Boltzmann equation in r2SCAN+rVV10 run on Gd₂SnI₂ (space group P-3m1) finished: share of the lattice thermal conductivity that is tunnelling between modes at 300 K by the Boltzmann equation in r2SCAN = 1.26 %, mean width of the phonons, as a share of their frequency, in r2SCAN with dispersion forces at 300 K = 0.8 %
Boltzmann equation in r2SCAN run on CaAgVO₄ (space group Pnma) finished: share of the lattice thermal conductivity that is tunnelling between modes at 300 K by the Boltzmann equation in r2SCAN = 30.20 %, ratio of the lattice thermal conductivity in r2SCAN at 300 K in the best direction to that in the worst = 1.51, lattice thermal conductivity in r2SCAN at 300 K in the worst direction = 1.51 W/(m K), mean width of the phonons, as a share of their frequency, in r2SCAN at 300 K = 7.2 %, mean lattice thermal conductivity at 300 K by the Boltzmann equation in r2SCAN = 1.77 W/(m K)
Boltzmann equation in r2SCAN run on Ti₂SnO₆ (space group P-31m) finished: share of the lattice thermal conductivity that is tunnelling between modes at 300 K by the Boltzmann equation in r2SCAN = 7.94 %, ratio of the best direction's lattice thermal conductivity to the worst's at 300 K by the Boltzmann equation in r2SCAN = 1.03, lattice thermal conductivity in its worst direction at 300 K by the Boltzmann equation in r2SCAN = 7.65 W/(m K), mean width of the phonons, as a share of their frequency, at 300 K by the Boltzmann equation in r2SCAN = 5.20 %, mean lattice thermal conductivity at 300 K by the Boltzmann equation in r2SCAN = 7.81 W/(m K), mean lattice thermal conductivity in r2SCAN at 300 K in grains of 20 nm = 3.14 W/(m K)
Boltzmann equation in r2SCAN run on Ag4W5O17 (space group P-1) finished: share of the lattice thermal conductivity that is tunnelling between modes at 300 K by the Boltzmann equation in r2SCAN = 49.90 %, mean width of the phonons, as a share of their frequency, in r2SCAN at 300 K = 4.8 %
Boltzmann equation in r2SCAN+rVV10 run on Ge2Te3 (space group P-31m) finished: share of the lattice thermal conductivity that is tunnelling between modes at 300 K by the Boltzmann equation in r2SCAN = 6.20 %, mean width of the phonons, as a share of their frequency, at 300 K by the Boltzmann equation in r2SCAN = 2.64 %
Boltzmann equation in r2SCAN run on KMgBi (space group P4/nmm) finished: share of the lattice thermal conductivity that is tunnelling between modes at 300 K by the Boltzmann equation in r2SCAN = 1.57 %, ratio of the best direction's lattice thermal conductivity to the worst's at 300 K by the Boltzmann equation in r2SCAN = 3.64, lattice thermal conductivity in its worst direction at 300 K by the Boltzmann equation in r2SCAN = 1.01 W/(m K), mean width of the phonons, as a share of their frequency, in r2SCAN at 300 K = 1.6 %, mean lattice thermal conductivity at 300 K by the Boltzmann equation in r2SCAN = 2.80 W/(m K); vs experiment: thermal conductivity = 0.929 W/(m K) (single crystal, along c, 300 K, steady-state heater and sink)
Boltzmann equation in r2SCAN+rVV10 run on MgCd₂ZnTe₄ (space group I-4) finished: share of the lattice thermal conductivity that is tunnelling between modes at 300 K by the Boltzmann equation in r2SCAN = 1.60 %, ratio of the lattice thermal conductivity in r2SCAN with dispersion forces at 300 K in the best direction to that in the worst = 1.08, lattice thermal conductivity in r2SCAN with dispersion forces at 300 K in the worst direction = 4.38 W/(m K), mean width of the phonons, as a share of their frequency, in r2SCAN with dispersion forces at 300 K = 1.5 %, mean lattice thermal conductivity at 300 K by the Boltzmann equation in r2SCAN = 4.61 W/(m K)
Boltzmann equation in r2SCAN run on BaInGeF (space group P4/nmm) finished: share of the lattice thermal conductivity that is tunnelling between modes at 300 K by the Boltzmann equation in r2SCAN = 2.96 %, mean width of the phonons, as a share of their frequency, at 300 K by the Boltzmann equation in r2SCAN = 2.43 %
Boltzmann equation in r2SCAN run on X1-erbium oxyorthosilicate finished: share of the lattice thermal conductivity that is tunnelling between modes at 300 K by the Boltzmann equation in r2SCAN = 16.99 %, ratio of the best direction's lattice thermal conductivity to the worst's at 300 K by the Boltzmann equation in r2SCAN = 1.75, lattice thermal conductivity in its worst direction at 300 K by the Boltzmann equation in r2SCAN = 1.85 W/(m K), mean width of the phonons, as a share of their frequency, at 300 K by the Boltzmann equation in r2SCAN = 2.43 %, mean lattice thermal conductivity in r2SCAN at 300 K = 2.71 W/(m K); vs experiment: Er2SiO5 (C2/c): thermal conductivity = 2.7 W/(m K) (polycrystal, 295 K, approximate measured value quoted from Tian 2016)
Boltzmann equation in r2SCAN run on MgGaON (space group Pca21) finished: share of the lattice thermal conductivity that is tunnelling between modes at 300 K by the Boltzmann equation in r2SCAN = 0.48 %, ratio of the best direction's lattice thermal conductivity to the worst's at 300 K by the Boltzmann equation in r2SCAN = 1.57, lattice thermal conductivity in its worst direction at 300 K by the Boltzmann equation in r2SCAN = 41.50 W/(m K), mean width of the phonons, as a share of their frequency, at 300 K by the Boltzmann equation in r2SCAN = 0.43 %, mean lattice thermal conductivity in r2SCAN at 300 K = 54.0 W/(m K)
Boltzmann equation in r2SCAN run on ZnSiAsP (space group I2₁2₁2₁) finished: share of the lattice thermal conductivity that is tunnelling between modes at 300 K by the Boltzmann equation in r2SCAN = 0.41 %, ratio of the best direction's lattice thermal conductivity to the worst's at 300 K by the Boltzmann equation in r2SCAN = 1.08, lattice thermal conductivity in r2SCAN at 300 K in the worst direction = 19.06 W/(m K), mean width of the phonons, as a share of their frequency, at 300 K by the Boltzmann equation in r2SCAN = 0.71 %, mean lattice thermal conductivity at 300 K by the Boltzmann equation in r2SCAN = 19.93 W/(m K)
Boltzmann equation in r2SCAN run on chalcopyrite BeGeP₂ finished: share of the lattice thermal conductivity that is tunnelling between modes at 300 K by the Boltzmann equation in r2SCAN = 0.34 %, ratio of the best direction's lattice thermal conductivity to the worst's at 300 K by the Boltzmann equation in r2SCAN = 1.05, lattice thermal conductivity in its worst direction at 300 K by the Boltzmann equation in r2SCAN = 66.40 W/(m K), mean width of the phonons, as a share of their frequency, at 300 K by the Boltzmann equation in r2SCAN = 0.21 %, mean lattice thermal conductivity in r2SCAN at 300 K = 67.6 W/(m K)
Boltzmann equation in r2SCAN+rVV10 run on CdZnTe₂ (space group I-42d) finished: share of the lattice thermal conductivity that is tunnelling between modes at 300 K by the Boltzmann equation in r2SCAN = 2.06 %, ratio of the best direction's lattice thermal conductivity to the worst's at 300 K by the Boltzmann equation in r2SCAN = 1.09, lattice thermal conductivity in its worst direction at 300 K by the Boltzmann equation in r2SCAN = 5.08 W/(m K), mean width of the phonons, as a share of their frequency, at 300 K by the Boltzmann equation in r2SCAN = 1.50 %, mean lattice thermal conductivity in r2SCAN with dispersion forces at 300 K = 5.38 W/(m K); vs experiment: Cd0.5Zn0.5Te (alloy, F-43m): thermal conductivity = 2.473 W/(m K) (295 K, photopyroelectric diffusivity and effusivity)
Boltzmann equation in r2SCAN run on barium ditelluride (BaTe₂) (space group I4/mcm) finished: share of the lattice thermal conductivity that is tunnelling between modes at 300 K by the Boltzmann equation in r2SCAN = 7.00 %, ratio of the lattice thermal conductivity in r2SCAN at 300 K in the best direction to that in the worst = 1.02, lattice thermal conductivity in r2SCAN at 300 K in the worst direction = 1.40 W/(m K), mean width of the phonons, as a share of their frequency, in r2SCAN at 300 K = 2.7 %, mean lattice thermal conductivity at 300 K by the Boltzmann equation in r2SCAN = 1.42 W/(m K)
Boltzmann equation in r2SCAN run on lanthanum orthoantimonate (LaSbO₄) (space group P2₁/c) finished: share of the lattice thermal conductivity that is tunnelling between modes at 300 K by the Boltzmann equation in r2SCAN = 9.53 %, ratio of the best direction's lattice thermal conductivity to the worst's at 300 K by the Boltzmann equation in r2SCAN = 1.71, lattice thermal conductivity in its worst direction at 300 K by the Boltzmann equation in r2SCAN = 3.07 W/(m K), mean width of the phonons, as a share of their frequency, at 300 K by the Boltzmann equation in r2SCAN = 2.06 %, mean lattice thermal conductivity in r2SCAN at 300 K = 4.38 W/(m K)
Boltzmann equation in r2SCAN run on LiZnInF₆ (space group P321) finished: share of the lattice thermal conductivity that is tunnelling between modes at 300 K by the Boltzmann equation in r2SCAN = 34.00 %, ratio of the best direction's lattice thermal conductivity to the worst's at 300 K by the Boltzmann equation in r2SCAN = 1.14, lattice thermal conductivity in its worst direction at 300 K by the Boltzmann equation in r2SCAN = 1.70 W/(m K), mean width of the phonons, as a share of their frequency, at 300 K by the Boltzmann equation in r2SCAN = 5.40 %, mean lattice thermal conductivity at 300 K by the Boltzmann equation in r2SCAN = 1.78 W/(m K)